First-principles data

Crystal & Symmetry & System & Functional & Remark & Result & experimental value \\
\hline
Rh3Cu & I4/mmm & (100) facet, 3.7 Å thin film & HSE03 & - & calculated electronic band gap 0.00 eV & - \\
Nb3Ir4Zn & P4/mmm & - & r2SCAN & - & density of states N(E) averaged over approximately EF ± 0.4 eV 0.743 states/eV per atom & - \\
gamma-CsPbI3 & - & (001) facet, 8.8 Å thin film & HSE06 & - & ionization energy 6.22 eV & CsPbI3 (orthorhombic perovskite, Pnma): ionisation energy 6.25 eV (film, UPS with fitted band onset) \\
TaAu5 & P4/mmm & (110) surface, 6.2 Å film & HSE06 & - & calculated electronic band gap 0.00 eV & - \\
Cd4Zn3S6Se & R3m & neutral cadmium self-interstitial (Cd_i), 42-atom supercell & optPBE-vdW & - & calculated maximum bandgap in the neighbourhood of the Fermi energy 0.756 eV; calculated HOMO-LUMO energy gap ΔEHL 0.756 eV & - \\
ordered Sn0.6Si0.3Ge0.1 & Imm2 & - & PET-OMAD-S (machine-learned potential) & - & E_form 0.11 eV atom⁻¹ & - \\
Ge15C & P1 & neutral Ge vacancy (site 11 of 15), 32-atom cell, C-rich & HSE06 & doubtful: it includes the strain energy of another functional's geometry & formation enthalpy 2.64 eV & - \\
YNi6Ge6 & P6/mmm & (10-11) facet, 3.8 Å thin film & HISS & - & density of states N(E) averaged over approximately EF ± 0.2 eV 0.462 states/eV per atom & - \\